DFT results

Crystal	Symmetry	Case	Theory	Remark	Volume [A^3/atom]	experiment
calcium gallium tantalum oxide (Ca2GaTaO6)	I4/m	-	PBEsol	-	11.5	-
Sc5In2N7	C2/m	-1.5% biaxial strain in the (001) plane	PBEsol	-	11.4	-
Hg5Se4Te	I-4m2	-	r²SCAN+rVV10	-	30.3	-
lead zirconium titanium oxide (Pb2ZrTiO6)	Pmm2	biaxially strained by +3.6% in the (001) plane	SevenNet-l3i5 (machine-learned potential)	-	14.7	-
K2La2Sb2O	Imm2	-	MACE-MPA-0 (machine-learned potential)	-	30.2	-
yttrium scandium indium nitride (YSc2In2N5)	R-3m	-	PBEsol	-	12.3	-
titanium molybdenum vanadium silicide (Ti2MoVSi4)	Pmmm	-	PBEsol	-	13.8	-
hafnium zirconium nitride (HfZrN)	Cmmm	P = 8 GPa	MACE-MPA-0 (machine-learned potential)	-	15.3	-
barium strontium titanium oxide (Ba2SrTi3O9)	Pmm2	+2% uniaxial deformation along [010]	rigid-ion Morse (force field)	doubtful	12.7	-
Ga3Te2S	I4/mmm	P = 3 GPa	SevenNet-l3i5 (machine-learned potential)	-	22.6	-
NbWS3Te	P3m1	biaxially strained by -2% in the (0001) plane	PBE+D3(BJ)	-	18.6	-
palladium selenide (PdSe)	P63/mmc	+1% uniaxial deformation along [0001]	PBEsol	-	18.1	unstrained PdSe (P42/mbc): volume = 19.50 Å³/atom (153 K, diffraction)
LiBSe2	P3m1	-	MACE-MPA-0 (machine-learned potential)	-	18.8	-
platinum palladium nickel silicide (PtPd2Ni3Si3)	Pm	biaxially strained by +1% in the (001) plane	MACE-MPA-0 (machine-learned potential)	-	13.2	-
intermetallic Ti3Ta3Ru4Cu2	P-3m1	biaxially strained by +1.2% in the (0001) plane	PET-OMAD-S (machine-learned potential)	-	14.9	-
rubidium manganese telluride (RbMnTe2)	I-4m2	biaxially strained by -1.5% in the (001) plane	LDA	-	31.4	-
Au2AlBC2	P-6m2	-	PBEsol	-	12.3	-
WZ InAs	-	-	r2SCAN	-	28.5	InAs (F-43m): volume = 27.79 Å³/atom (diffraction)
lithium bismuth oxide (LiBiO2)	R-3m	-	LDA	-	13.0	LiBiO2 (Ibam): volume = 14.51 Å³/atom (diffraction)
Lu2MnO4	P4/ncc	-	PBE+U	-	13.1	-
In2ScGa2AlN6	Cm	+1% uniaxial deformation along [001]	MACE-MPA-0 (machine-learned potential)	-	13.4	-
cubic PbTiO3	Pm-3m	-	LDA+U	-	11.9	PbTiO3 (P4mm): volume = 12.67 Å³/atom (158 K, diffraction)
palladium nickel germanide (PdNiGe)	P3m1	biaxially strained by +1.6% in the (0001) plane	PBEsol	doubtful: it relaxed to a cell whose proportions differ from the given one's by over 8%	13.3	-
intermetallic Zr2CoCu	Pm	-1.5% uniaxial deformation along [001]	SevenNet-l3i5 (machine-learned potential)	-	17.0	-
Zn2SSe	P-4m2	-	Stillinger-Weber (force field)	-	21.5	-
AlNO4	I-4	-	MACE-MPA-0 (machine-learned potential)	-	11.3	-
gadolinium chromium germanide (GdCr2Ge2)	I4/mmm	-	PBEsol	-	16.4	-
Pb2TiBiO6	Fm-3m	at 4 GPa	PBEsol	-	13.6	-
Si2GeSn	P3m1	-	PBE	-	24.9	-
tin bismuth niobium oxide (Sn2BiNbO6)	Pmm2	-	rVV10	-	17.1	-
tin germanide (SnGe7)	R3	biaxially strained by +1.2% in the (0001) plane	GFN1-xTB (tight binding)	-	23.0	-
intermetallic MnFeNi	I4mm	+2.25% uniaxial deformation along [001]	MEAM (force field)	not the ground state	11.8	-